Computed values

Hf<sub>2</sub>Zr<sub>3</sub>TiN<sub>6</sub> (C2/m) was studied in r²SCAN, where its shear modulus equals 162 GPa, its Young's modulus equals 404 GPa, its Poisson ratio equals 0.25, its density equals 9.16 g/cm³, its hydrostatic bulk modulus equals 268 GPa and its universal anisotropy index equals 0.33. Mg<sub>2</sub>Al<sub>3</sub>B<sub>10</sub> (P6/mmm) was studied in r²SCAN, where its shear modulus equals 126 GPa, its Young's modulus equals 307 GPa, its Poisson ratio equals 0.22, its density equals 2.99 g/cm³, its hydrostatic bulk modulus equals 179 GPa and its universal anisotropy index equals 5.6. Within r²SCAN, Sr<sub>2</sub>Ga<sub>3</sub>Al<sub>4</sub>Ge (P-4m2) is found to have a shear modulus of 34.4 GPa, a Young's modulus of 86.7 GPa, a Poisson ratio of 0.26, a density of 4.39 g/cm³, a hydrostatic bulk modulus of 60.0 GPa and a universal anisotropy index of 1.1. Within r2SCAN+rVV10, Mn(SeO<sub>4</sub>)<sub>2</sub> (C2/m) is found to have a shear modulus of 11.9 GPa, a Young's modulus of 30.3 GPa, a Poisson ratio of 0.28, a density of 3.84 g/cm³, a hydrostatic bulk modulus of 16.6 GPa and a universal anisotropy index of 8.6. Within r2SCAN+U, BiFe(BO<sub>3</sub>)<sub>2</sub> (R-3) is found to have a shear modulus of 67.6 GPa, a Young's modulus of 178 GPa, a Poisson ratio of 0.31, a density of 5.85 g/cm³, a hydrostatic bulk modulus of 152 GPa and a universal anisotropy index of 1.3. gold difluoride (Immm) was studied in r2SCAN+rVV10, where its shear modulus equals 14.0 GPa, its Young's modulus equals 37.8 GPa, its Poisson ratio equals 0.35, its density equals 8.42 g/cm³, its hydrostatic bulk modulus equals 31.4 GPa and its universal anisotropy index equals 8.6. Within r²SCAN, Sc6GeSe2S3 (C2/m) is found to have a shear modulus of 58.7 GPa, a Young's modulus of 145 GPa, a Poisson ratio of 0.24, a density of 4.32 g/cm³, a hydrostatic bulk modulus of 92.8 GPa and a universal anisotropy index of 0.60. Within r²SCAN, V<sub>4</sub>WRh (C2/m) is found to have a shear modulus of 97.8 GPa, a Young's modulus of 258 GPa, a Poisson ratio of 0.32, a density of 9.95 g/cm³, a hydrostatic bulk modulus of 238 GPa and a universal anisotropy index of 0.11. Tm<sub>6</sub>Cu<sub>16</sub>Al<sub>7</sub> (Fm-3m) was studied in r²SCAN, where its shear modulus equals 63.6 GPa, its Young's modulus equals 159 GPa, its Poisson ratio equals 0.25, its density equals 8.24 g/cm³, its hydrostatic bulk modulus equals 108 GPa and its universal anisotropy index equals 0.00. Within r2SCAN+rVV10, calcium chlorite (Ccce) is found to have a shear modulus of 26.5 GPa, a Young's modulus of 64.5 GPa, a Poisson ratio of 0.22, a density of 2.96 g/cm³, a hydrostatic bulk modulus of 32.8 GPa and a universal anisotropy index of 1.5. Measurements on Ca(ClO2)2 (phase not stated) find a density of 2.71 g/cm³ (298 K). BaMn<sub>4</sub>Se<sub>8</sub> (R-3m) was studied in r2SCAN+rVV10, where its shear modulus equals 9.3 GPa, its Young's modulus equals 25.1 GPa, its Poisson ratio equals 0.35, its density equals 4.62 g/cm³, its hydrostatic bulk modulus equals 27.0 GPa and its universal anisotropy index equals 8.9. Zn<sub>2</sub>Ge (Fm-3m) was studied in r²SCAN, where its shear modulus equals 23.5 GPa, its Young's modulus equals 63.8 GPa, its Poisson ratio equals 0.36, its density equals 6.37 g/cm³, its hydrostatic bulk modulus equals 74.4 GPa and its universal anisotropy index equals 0.81. Within r2SCAN+U, GdVO<sub>3</sub> (Pc) is found to have a shear modulus of 62.3 GPa, a Young's modulus of 161 GPa, a Poisson ratio of 0.30, a density of 7.09 g/cm³, a hydrostatic bulk modulus of 132 GPa and a universal anisotropy index of 0.42. Experiment gives GdVO3 (perovskite, Pnma) a density of 7.41 g/cm³ (from unit-cell volume). Within r²SCAN, La2CuZnSi2 (P-6m2) is found to have a shear modulus of 50.6 GPa, a Young's modulus of 126 GPa, a Poisson ratio of 0.25, a density of 5.80 g/cm³, a hydrostatic bulk modulus of 81.9 GPa and a universal anisotropy index of 0.19. Ba<sub>3</sub>Ag (P4/mmm) was studied in r²SCAN, where its shear modulus equals 7.9 GPa, its Young's modulus equals 19.9 GPa, its Poisson ratio equals 0.25, its density equals 4.39 g/cm³, its hydrostatic bulk modulus equals 13.4 GPa and its universal anisotropy index equals 0.61. Within r²SCAN, Cu<sub>3</sub>Ga<sub>3</sub>SiSe<sub>8</sub> (P-4) is found to have a shear modulus of 30.3 GPa, a Young's modulus of 77.5 GPa, a Poisson ratio of 0.28, a density of 5.23 g/cm³, a hydrostatic bulk modulus of 57.9 GPa and a universal anisotropy index of 0.80. Within r2SCAN+U, cobalt arsenate (P2<sub>1</sub>/c) is found to have a shear modulus of 57.2 GPa, a Young's modulus of 149 GPa, a Poisson ratio of 0.30, a density of 5.16 g/cm³, a hydrostatic bulk modulus of 123 GPa and a universal anisotropy index of 0.06. Experimentally, Co3(AsO4)2 (P21/c) has a density of 5.2 g/cm³ (single crystal, X-ray density, X-ray diffraction). Within r²SCAN, Co<sub>2</sub>Ni<sub>3</sub> (R-3m) is found to have a shear modulus of 104 GPa, a Young's modulus of 269 GPa, a Poisson ratio of 0.30, a density of 9.22 g/cm³, a hydrostatic bulk modulus of 222 GPa and a universal anisotropy index of 1.3. When Co0.4Ni0.6 (alloy, Fm-3m) is measured, the Young's modulus is 199.07 GPa (film, electrodeposited) and the density is 9 g/cm³ (film, electrodeposited). Within r²SCAN, Sr<sub>2</sub>CoRu<sub>3</sub>Si<sub>4</sub> (P-4m2) is found to have a shear modulus of 67.3 GPa, a Young's modulus of 159 GPa, a Poisson ratio of 0.18, a density of 6.03 g/cm³, a hydrostatic bulk modulus of 72.2 GPa and a universal anisotropy index of 0.95. ScHfIr<sub>6</sub> (P4/mmm) was studied in r²SCAN, where its shear modulus equals 147 GPa, its Young's modulus equals 375 GPa, its Poisson ratio equals 0.28, its density equals 18.8 g/cm³, its hydrostatic bulk modulus equals 282 GPa and its universal anisotropy index equals 0.81. Sn<sub>2</sub>Se<sub>2</sub>S (Immm) was studied in r2SCAN+rVV10, where its shear modulus equals 22.1 GPa, its Young's modulus equals 55.1 GPa, its Poisson ratio equals 0.25, its density equals 5.56 g/cm³, its hydrostatic bulk modulus equals 34.7 GPa and its universal anisotropy index equals 1.6. Ti(N3)Cl3 (P-1) was studied in r2SCAN+rVV10, where its shear modulus equals 7.9 GPa, its Young's modulus equals 19.8 GPa, its Poisson ratio equals 0.25, its density equals 2.36 g/cm³, its hydrostatic bulk modulus equals 11.9 GPa and its universal anisotropy index equals 2.5. AgPdO(PO<sub>4</sub>) (P-1) was studied in r²SCAN, where its shear modulus equals 38.0 GPa, its Young's modulus equals 102 GPa, its Poisson ratio equals 0.34, its density equals 5.71 g/cm³, its hydrostatic bulk modulus equals 94.7 GPa and its universal anisotropy index equals 1.6. Within r²SCAN, PdPtB (Pmn2<sub>1</sub>) is found to have a shear modulus of 46.6 GPa, a Young's modulus of 130 GPa, a Poisson ratio of 0.40, a density of 13.4 g/cm³, a hydrostatic bulk modulus of 209 GPa and a universal anisotropy index of 2.7. Ba2InSnS5 (Cmc21) was studied in r2SCAN+rVV10, where its shear modulus equals 21.4 GPa, its Young's modulus equals 55.1 GPa, its Poisson ratio equals 0.29, its density equals 4.66 g/cm³, its hydrostatic bulk modulus equals 41.0 GPa and its universal anisotropy index equals 0.47. Within r²SCAN, AgBS<sub>2</sub> (P2<sub>1</sub>) is found to have a shear modulus of 13.1 GPa, a Young's modulus of 35.0 GPa, a Poisson ratio of 0.34, a density of 3.96 g/cm³, a hydrostatic bulk modulus of 31.3 GPa and a universal anisotropy index of 3.6. V6GeSb (Pm-3) was studied in r²SCAN, where its shear modulus equals 78.8 GPa, its Young's modulus equals 208 GPa, its Poisson ratio equals 0.32, its density equals 7.39 g/cm³, its hydrostatic bulk modulus equals 192 GPa and its universal anisotropy index equals 0.29. Sr<sub>5</sub>Pd<sub>2</sub>Ga (I4/mcm) was studied in r²SCAN, where its shear modulus equals 15.8 GPa, its Young's modulus equals 40.4 GPa, its Poisson ratio equals 0.28, its density equals 4.60 g/cm³, its hydrostatic bulk modulus equals 30.1 GPa and its universal anisotropy index equals 0.33. Ta2V3Mn (P63/mmc) was studied in r²SCAN, where its shear modulus equals 95.1 GPa, its Young's modulus equals 251 GPa, its Poisson ratio equals 0.32, its density equals 10.9 g/cm³, its hydrostatic bulk modulus equals 228 GPa and its universal anisotropy index equals 0.03. Within r2SCAN+rVV10, hexagonal K3Bi (P63/mmc) is found to have a shear modulus of 7.1 GPa, a Young's modulus of 17.8 GPa, a Poisson ratio of 0.26, a density of 3.07 g/cm³, a hydrostatic bulk modulus of 12.5 GPa and a universal anisotropy index of 0.70. In experiments on K3Bi (P63/mmc), the density is 2.98 g/cm³ (hexagonal, calculated density). Within r²SCAN, zinc-blende beryllium selenide (F-43m) is found to have a shear modulus of 56.9 GPa, a Young's modulus of 138 GPa, a Poisson ratio of 0.21, a density of 4.25 g/cm³, a hydrostatic bulk modulus of 79.6 GPa and a universal anisotropy index of 0.36. When it is measured, the density is 4.315 g/cm³ (sphalerite) and the bulk modulus is 92.2 GPa (zinc blende (B3), powder, 300 K). Within r²SCAN, FeNi<sub>2</sub>Rh<sub>5</sub> (I4/mmm) is found to have a shear modulus of 114 GPa, a Young's modulus of 294 GPa, a Poisson ratio of 0.29, a density of 11.1 g/cm³, a hydrostatic bulk modulus of 237 GPa and a universal anisotropy index of 0.67.